We ran EAM (force field) on FeCoPt in P63/mmc (at 6 GPa) and found that its volume is 11.6 Å³/atom. When Pb4SSe2Te in Cccm is calculated with PBEsol, the reflectance at 589 nm is 62.62 %, the refractive index at 589 nm is 6.124, the refractive index at 193 nm is 1.269 and the extinction coefficient at 193 nm is 1.375. When RbIn3I4 in Cmmm is calculated with HSE06, the density is 4.267 g/cm³, the mean distance to the nearest neighbour is 3.543 Å, the lattice constant a is 10.12 Å, the lattice constant b is 14.29 Å, the lattice constant c is 5.049 Å and the mean distance from the In site to its 6 nearest neighbours is 3.553 Å. When Se in R-3m (at 8 GPa) is calculated with vdW-DF2, the calculated band gap is 0.00 eV. When Se (grey selenium) at ambient pressure is measured, the band gap is 1.8 eV (300 K). When Cd2Hg2S3Se in Pm (-0.75% biaxial strain in the (010) plane) is calculated with PBEsol0, the calculated band gap is 1.48 eV. We ran r2SCAN+rVV10 on MgMnRu4Ga2 in P4/mmm (at 5 GPa) and found that its density of states within about 0.2 eV of the Fermi level is 0.692 states/eV per atom, its spin polarisation near the Fermi level is 27.56 % and its largest spin moment on one atom is 3.028 μB. When orthorhombic-I ZrO2 in Pbca (+1.6% biaxial strain in the (001) plane, other dimensions held) is calculated with vdW-DF2, the calculated smallest direct gap is 3.714 eV. When unstrained ZrO2 (monoclinic, P21/c) is measured, the smallest direct gap is 5.3 eV (electron energy loss spectroscopy). We ran r2SCANh on CdHg3Zn4Se8 in P3m1 and found that its volume is 25.8 Å³/atom. We ran SCAN+rVV10 on CoZn in Pmmn (on the lattice of PdZn) and found that its net magnetic moment is 0.77 μB/atom. We ran HSE06 on Zn9Se8 in Fm-3m (on the lattice of Co9Se8) and found that its calculated band gap is 0.00 eV. When Hg2Cd3S4Te in R3m (+0.75% biaxial strain in the (10-10) plane) is calculated with SOGGA, the volume is 26.6 Å³/atom. When NaCl in R3m is calculated with HSE06, the calculated band gap is 6.21 eV. In the lab, NaCl (Fm-3m) shows a band gap of 8.75 eV (at an uncertain temperature).